Relaxed structures from a DFT study of N on O's site in SnO2 (P42/mnm)

They can include metastable forms and reference structures, such as a clean host or a free molecule. Learned potentials proposed many of the starting structures, and made any amorphous part.

A periodic cell (NO47Sn24, net moment 1 μB), relaxed in DD-RSH-CAM with forces of up to 0.32 eV/Å left:
72
Lattice="9.5187 0 0 0 9.5187 0 0 0 9.6027" pbc="T T T"
O 3.846 0.914 1.592
O 8.574 0.898 1.604
Sn 2.408 2.405 1.622
Sn 7.137 2.375 1.598
O 0.92 3.846 1.592
O 5.688 3.845 1.599
O 3.845 5.684 1.599
O 8.592 5.673 1.597
Sn 2.378 7.135 1.598
Sn 7.13 7.127 1.603
O 0.905 8.575 1.603
O 5.678 8.591 1.597
O 1.46 1.46 3.205
O 6.211 1.463 3.198
O 3.309 3.304 3.211
O 8.062 3.292 3.197
Sn -0.001 4.756 3.197
Sn 4.766 4.763 3.199
O 1.462 6.211 3.198
O 6.219 6.219 3.202
O 3.297 8.058 3.197
O 8.056 8.05 3.196
Sn -0.001 9.515 3.197
Sn 4.759 9.515 3.197
O 3.839 0.916 4.796
O 8.593 0.911 4.796
Sn 2.375 2.373 4.796
Sn 7.138 2.375 4.796
O 0.921 3.839 4.797
O 5.685 3.842 4.796
O 3.843 5.68 4.796
O 8.598 5.674 4.796
Sn 2.378 7.135 4.796
Sn 7.143 7.141 4.797
O 0.916 8.593 4.796
O 5.679 8.598 4.796
O 1.46 1.46 6.387
O 6.211 1.462 6.394
O 3.309 3.304 6.381
O 8.063 3.292 6.396
Sn 0 4.755 6.396
Sn 4.766 4.763 6.394
O 1.462 6.211 6.394
O 6.219 6.219 6.39
O 3.297 8.057 6.396
O 8.056 8.051 6.397
Sn -0.001 9.516 6.396
Sn 4.759 9.515 6.395
O 3.846 0.915 8
O 8.574 0.899 7.989
Sn 2.408 2.405 7.97
Sn 7.137 2.375 7.994
O 0.92 3.846 8.001
O 5.689 3.845 7.994
O 3.845 5.683 7.993
O 8.591 5.673 7.995
Sn 2.378 7.134 7.994
Sn 7.129 7.127 7.989
O 0.904 8.575 7.989
O 5.678 8.592 7.995
N 1.442 1.442 9.597
O 6.219 1.46 9.597
O 3.322 3.316 9.598
O 8.072 3.284 9.598
Sn 4.763 4.761 9.597
Sn 9.514 4.767 9.597
O 1.46 6.219 9.598
O 6.215 6.215 9.598
O 8.036 8.03 9.597
O 3.29 8.066 9.597
Sn 4.77 9.511 9.598
Sn 9.465 9.463 9.597

A periodic cell (NO47Sn24, charge -1), relaxed in DD-RSH-CAM:
72
Lattice="9.5187 0 0 0 9.5187 0 0 0 9.6027" pbc="T T T"
O 3.888 0.923 1.619
O 8.552 0.889 1.631
Sn 2.353 2.351 1.568
Sn 7.142 2.374 1.601
O 0.927 3.889 1.619
O 5.7 3.851 1.604
O 3.851 5.697 1.604
O 8.595 5.684 1.595
Sn 2.376 7.141 1.601
Sn 7.151 7.15 1.594
O 0.892 8.552 1.631
O 5.687 8.595 1.596
Sn 4.77 0.002 3.199
O 1.452 1.451 3.224
O 6.22 1.469 3.21
O 3.291 3.289 3.188
O 8.062 3.304 3.202
Sn 4.751 4.749 3.193
Sn 0.003 4.769 3.199
O 1.47 6.22 3.21
O 6.215 6.215 3.197
O 8.051 8.048 3.212
O 3.307 8.06 3.201
Sn 9.514 9.513 3.201
O 3.847 0.916 4.798
O 8.587 0.911 4.798
Sn 2.378 2.377 4.8
Sn 7.146 2.384 4.799
O 0.92 3.847 4.799
O 5.677 3.841 4.799
O 3.841 5.674 4.798
O 8.595 5.676 4.798
Sn 2.386 7.145 4.799
Sn 7.128 7.126 4.799
O 0.914 8.587 4.799
O 5.679 8.595 4.799
Sn 4.769 0.002 6.399
O 1.45 1.452 6.375
O 6.219 1.471 6.388
O 3.293 3.289 6.41
O 8.063 3.303 6.396
Sn 4.751 4.749 6.404
Sn 0.003 4.769 6.399
O 1.469 6.221 6.387
O 6.215 6.216 6.401
O 8.051 8.047 6.385
O 3.307 8.059 6.396
Sn 9.514 9.513 6.396
O 3.886 0.922 7.979
O 8.55 0.888 7.966
Sn 2.353 2.352 8.029
Sn 7.142 2.374 7.997
O 0.929 3.891 7.979
O 5.7 3.852 7.993
O 3.85 5.696 7.994
O 8.595 5.684 8.002
Sn 2.375 7.141 7.997
Sn 7.152 7.149 8.004
O 0.893 8.553 7.967
O 5.688 8.595 8.002
Sn 0.037 0.037 9.6
Sn 4.751 0.011 9.6
N 1.453 1.461 9.599
O 6.219 1.468 9.6
O 3.342 3.336 9.6
O 8.062 3.295 9.6
Sn 0.012 4.749 9.6
Sn 4.766 4.763 9.6
O 1.468 6.22 9.6
O 6.225 6.225 9.6
O 3.299 8.059 9.6
O 8.075 8.072 9.6
